Computed values

At the r²SCAN level, RuRh2Ga3 (space group #123) shows a lattice parameter a of 3.006 Å, a lattice parameter c of 8.957 Å, a volumetric mass density of 10.59 g/cm^3, a mean nearest-neighbor separation of 2.580 Å and a minimum atomic pair distance r_min of 2.570 Å.

At the r²SCAN level, Ni_Cu (site 2 of 3) in eta2-AlCu (space group #12) (1 of 15 replaced) shows a lattice parameter a of 11.95 Å, a b-axis length of 4.055 Å, a lattice parameter c of 6.831 Å, a ⟨d⟩ from the doped site to its 11 NNs of 2.550 Å and an atomic volume change ΔΩ/Ω0 of -0.545 %.

According to r²SCAN, Fe4Co3Ni9 (space group #115) has a lattice parameter a of 3.534 Å and a lattice parameter c of 13.93 Å.

At the r²SCAN level, BaMg5Ga2 (space group #71) shows a lattice parameter a of 4.516 Å, a b-axis length of 8.169 Å, a lattice parameter c of 10.86 Å, a volumetric mass density of 3.301 g/cm^3, a mean nearest-neighbor separation of 2.851 Å and a minimum atomic pair distance r_min of 2.727 Å.

According to r²SCAN, fcc copper has a lattice parameter a of 3.577 Å. When it is measured, a = 3.615 Å (ccp).

At the r²SCAN level, Bi substituting for Sn in orthorhombic SrSnO3 (space group Pnma) (1 in 8) shows a lattice parameter a of 5.783 Å, a b-axis length of 8.148 Å, a lattice parameter c of 5.759 Å, a ⟨d⟩ from the doped site to its 6 NNs of 2.180 Å and an atomic volume change ΔΩ/Ω0 of 2.357 %.

According to r²SCAN, Ba_La in lanthanum stannate pyrochlore (1 of 8 replaced) has a lattice parameter a of 10.77 Å, a ⟨d⟩ from the doped site to its 8 NNs of 2.698 Å and an atomic volume change ΔΩ/Ω0 of 1.202 %.

At the r²SCAN level, orthorhombic cadmium diphosphide shows a lattice parameter a of 9.931 Å, a b-axis length of 5.434 Å and a lattice parameter c of 5.202 Å. In the lab, it shows a = 9.9, b = 5.408, c = 5.171 Å (diffraction, on the paper's own axes).